Computed values

We ran a Pourbaix diagram (r2SCAN, with tabulated energies of ions and oxides) on hexagonal Zr6Re6AlSi5 (P-62m) (pH: 5) and found that its Pourbaix decomposition energy at pH 5 and −0.46 V is 1.43 eV/atom, its fraction of non-O, non-H atoms dissolved or released as gas at pH 5 and −0.46 V is 0.00 % and its volume of O-bearing solid corrosion products normalized to the volume of material consumed (pH 5, −0.46 V) is 1.4.